HSE06 hybrid DFT predicts that monoclinic Ca3Al2As4 [C2/c] has a computed Eg of 1.7 eV.
an optimally tuned hybrid with spin-orbit coupling gives monoclinic Au2Ta4O11 [Cc] a computed Eg of 3.5 eV.
HSE06 hybrid DFT gives Na3VO4 [Pmn21] a computed Eg of 5.8 eV.
HSE06 hybrid DFT predicts that Lu3CuO6 [P-1] has a computed Eg of 2.0 eV.
r2SCAN meta-GGA predicts that Li2BaMg(PO4)2 [P-3] has a computed Eg of 6.8 eV.
HSE06 hybrid DFT gives cubic CuMn4GaS8 [F-43m] a computed Eg of 0.0 eV.
In experiments on YNbO4 (C2/c), the band gap is 4.1 eV (powder, absorption edge and luminescence excitation). HSE06 hybrid DFT predicts that fergusonite YNbO4 [C2/c] has a computed Eg of 5.2 eV.
HSE06 hybrid DFT predicts that monoclinic PbGd2Se4 [P2/m] has a computed Eg of 2.3 eV.